PBE predicts that tetragonal TaSbO5 (I4mm, tetragonal) (under 20 GPa pressure) has a volume of 15.9 Å³ per atom.
LDA gives HfZrS2Se2 (P-3m1) a lowest optical phonon at the zone centre (negative if imaginary) of 32.54 cm⁻¹.
r2SCAN predicts that rutile TiO2 (ε_biax = +0.5% in the (001) plane) has a strain normal to the (001) plane of -0.312 %.
PBE gives tetragonal In3PSb2 (I4/mmm, tetragonal) (under uniaxial strain of +1.6% in the [001] direction, other dimensions fixed) a mean distance to the nearest neighbour of 2.854 Å, a shortest distance from P to its first shell of neighbours of 2.711 Å and a longest distance from P to its first shell of neighbours of 2.980 Å.
PBEsol gives hexagonal Pb3Si3P8 (P-6, hexagonal) (with the lattice vectors of Ge3Si3P8) a density of states within about 0.4 eV of the Fermi level of 0.435 states/eV per atom.
Tersoff (force field) predicts that GeSi9 (Cm) (+2% uniaxial strain along [010], other dimensions held) has an energy relative to the unstrained cell of 4.385 meV/atom and a uniaxial stress, positive in tension of 3.430 GPa.
PBEsol gives orthorhombic Pt2InP (platinum indium phosphide) (Pmn21, orthorhombic) (-1% strain applied along the [001] axis) a volume of 16.8 Å³ per atom.
MACE-MPA-0 (machine-learned potential) gives monoclinic ordered Sn0.5Si0.5O2 (P2, monoclinic) (remark: without LO-TO splitting) a highest zone-center phonon of 1002 cm⁻¹.
optB88-vdW gives RbYAl8 (C2/m) (+1% biaxial strain in the (010) plane) (remark: doubtful) a density of states within about 0.2 eV of the Fermi level of 0.266 states/eV per atom.
r2SCAN gives trigonal ordered NbSSe0.5Te0.5 (P3m1, trigonal) a density of states within about 0.2 eV of the Fermi level of 0.953 states/eV per atom.
r2SCAN predicts that orthorhombic ordered ZnS0.2Se0.4Te0.4 (Imm2, orthorhombic) (-0.8% strain applied along the [100] axis) has a lattice constant a of 4.075 Å, a lattice constant b of 4.109 Å, a lattice constant c of 28.90 Å, a density of 5.299 g/cm³, a mean distance to the nearest neighbour of 2.473 Å and a shortest distance from Te to its first shell of neighbours of 2.600 Å.
HSE06@PBE predicts that a 2D sheet of SnPbSSe (remark: doubtful) has an electron affinity of 3.19 eV.
PBE gives rhombohedral TaV2MoO6 (tantalum vanadium molybdenum oxide) (R3, rhombohedral) (-0.5% strain applied along the [0001] axis) a lattice constant a of 4.907 Å, a lattice constant c of 15.27 Å, a density of 7.430 g/cm³, a mean distance to the nearest neighbour of 2.003 Å, a shortest distance from Ta to its first shell of neighbours of 2.065 Å and a longest distance from Ta to its first shell of neighbours of 2.145 Å.
r2SCAN gives a 2D sheet of ordered Hf0.4Zr0.6S2 (in-plane strain: -2.4%, biaxial) a lowest optical phonon at the zone centre (negative if imaginary) of 25.33 cm⁻¹.
rigid-ion Morse (force field) predicts that Sn3SiO8 (R-3) (remark: without LO-TO splitting) has a highest zone-center phonon of 826 cm⁻¹.
r2SCAN gives monoclinic CoPd3Si4 (cobalt palladium silicide) (Pm, monoclinic) a density of states within about 0.2 eV of the Fermi level of 0.270 states/eV per atom.
Experimentally, ZrGeO4 (I41/a) has a highest zone-centre phonon of 802 cm⁻¹ (powder, Raman spectroscopy). r2SCAN predicts that tetragonal ZrGeO4 (I-4m2, tetragonal) (remark: without LO-TO splitting) has a highest zone-center phonon of 735 cm⁻¹.
PET-OMAD-S (machine-learned potential) predicts that hexagonal TaCuS2 (tantalum copper sulfide) (P63mc, hexagonal) ((0001) biaxial strain, ε∥ = +3%, ε⊥ = 0) has an energy relative to the unstrained cell of 22.55 meV/atom and a mean in-plane stress, positive in tension of 7.235 GPa.
PET-MAD-S 1.6 (machine-learned potential) predicts that monoclinic Li7VAs4 (lithium vanadium arsenide) (C2/c, monoclinic) has a volume of 17.9 Å³ per atom.
PBE predicts that trigonal ZrWAlC (zirconium tungsten aluminum carbide) (P3m1, trigonal) (P3m1-ordered, unlike-pair fraction 33%) (remark: doubtful: it includes the strain energy of another functional's geometry) has an energy relative to the P-6m2 order of -18.32 meV/atom.
PBE predicts that orthorhombic Mn2SeSO8 (Amm2, orthorhombic) (ε_biax = -1% in the (001) plane) has a hole mass (harmonic mean over directions) of 1.201 m_e, a largest spin moment on one atom of 4.508 μB, an energy relative to the unstrained cell of 1.217 meV/atom and a mean in-plane stress, positive in tension of -1.225 GPa.
PBE predicts that cubic Ru2NiAl intermetallic (Fm-3m, cubic) (under 4 GPa pressure) has a calculated band gap of 0.00 eV.
PBE predicts that trigonal YTiZr2 intermetallic (P3m1, trigonal) has a density of states within about 0.4 eV of the Fermi level of 1.326 states/eV per atom.
PBEsol gives TaWC2 (Imm2) a density of 14.97 g/cm³, a mean distance to the nearest neighbour of 2.191 Å, a lattice constant a of 2.948 Å, a lattice constant b of 5.706 Å, a lattice constant c of 5.129 Å and a mean distance from the W site to its 6 nearest neighbours of 2.214 Å.
In experiments on PdZn (P4/mmm), the volume is 14.06 Å³/atom (diffraction). r2SCAN predicts that beta-PdZn (P4/mmm, tetragonal) has a volume of 14.0 Å³ per atom.
LDA+SOC predicts that a 2D sheet of BSb has a work function of 4.11 eV.
r2SCAN gives tetragonal EuTiO3 (europium titanium oxide) (I4/mcm, tetragonal) (remark: doubtful) a density of states within about 0.4 eV of the Fermi level of 0.809 states/eV per atom and a spin polarisation near the Fermi level of 74.73 %.
MACE-MPA-0 (machine-learned potential) predicts that WHfO4 (Cmmm) (remark: doubtful: it relaxed to a cell whose proportions differ from the given one's by over 8%) has a volume of 12.7 Å³ per atom.
When LaTaO4 (Cmc21) is measured, the volume is 13.63 Å³/atom (diffraction). PBE predicts that LaTaO4 (Pmn21) has a volume of 24.6 Å³ per atom.
PBE predicts that RuPdNi2Ge4 (Pm) (remark: doubtful: it includes the strain energy of another functional's geometry) has a formation energy of -0.29 eV per atom.
r2SCAN gives monoclinic ordered NbWAs1.5P2.5 (Cm, monoclinic) (+1% strain applied along the [010] axis) a lattice constant a of 8.863 Å, a lattice constant b of 3.312 Å, a lattice constant c of 13.42 Å, a density of 7.915 g/cm³, a mean distance to the nearest neighbour of 2.482 Å and a shortest distance from W to its first shell of neighbours of 2.495 Å.
MACE-MPA-0 (machine-learned potential) gives tetragonal Sr2TiRuO6 (strontium titanium ruthenium oxide) (I4/m, tetragonal) (ε_biax = +1.6% in the (001) plane) a volume of 12.7 Å³ per atom.